Calculated properties

La2SnO2Se3 (space group No. 62) by r²SCAN -> atomic volume 22.5 Å³/atom
Zr2SbS (space group No. 160) by r²SCAN -> atomic volume 20.9 Å³/atom
Ag6(AsF6)F6 (space group No. 148) by r²SCAN -> atomic volume 15.5 Å³/atom
Tl2Ag2ThTe4 (space group No. 12) by r²SCAN+rVV10 -> atomic volume 31.5 Å³/atom
RaGa2SiSe6 (space group No. 1) by r²SCAN+rVV10 -> atomic volume 26.6 Å³/atom
CoAg3Zn4 (space group P4/mmm) by r²SCAN -> atomic volume 14.7 Å³/atom
EuGdSe2 (space group No. 166) by r²SCAN+rVV10 -> atomic volume 25.8 Å³/atom
AuGe2Te4 (space group No. 111) by r²SCAN+rVV10 -> atomic volume 31.1 Å³/atom
ErFe4Ge2 (space group No. 136) by r²SCAN -> atomic volume 15.0 Å³/atom
ZnV2O6 (space group No. 2) by r²SCAN -> atomic volume 11.1 Å³/atom; vs lab value: ZnV2O6 (C2): volume = 11.07 Å³/atom (diffraction)
CuZr4Te8 (space group F-43m) by r²SCAN+rVV10 -> atomic volume 29.8 Å³/atom
Sr3CuFe2O9 (space group No. 164) by r²SCAN+U -> atomic volume 11.3 Å³/atom
K3TmSb2O6 (space group No. 164) by r²SCAN -> atomic volume 18.3 Å³/atom
SrBi2PtO6 (space group No. 146) by r²SCAN -> atomic volume 15.1 Å³/atom
Ba2AuGe (space group No. 11) by r²SCAN -> atomic volume 33.8 Å³/atom
Na6OSe2 (space group No. 164) by r²SCAN -> atomic volume 19.9 Å³/atom
LiBaSbCl6 (space group No. 149) by r²SCAN+rVV10 -> atomic volume 28.8 Å³/atom
Rb2Pb3Br8 (space group No. 12) by r²SCAN+rVV10 -> atomic volume 40.6 Å³/atom
Sc6Si5 (space group Ibam) by r²SCAN -> atomic volume 18.9 Å³/atom
Zr3RhAu2Zn3 (space group No. 189) by r²SCAN -> atomic volume 17.5 Å³/atom
Ba2Cu2F7 (space group No. 2) by r²SCAN -> atomic volume 17.0 Å³/atom
Y2ZnSn (space group No. 11) by r²SCAN -> atomic volume 25.8 Å³/atom
RbYPo2 (space group R-3m) by r²SCAN+rVV10 -> atomic volume 39.2 Å³/atom
AcPu2N4 (space group No. 227) by r²SCAN -> atomic volume 17.7 Å³/atom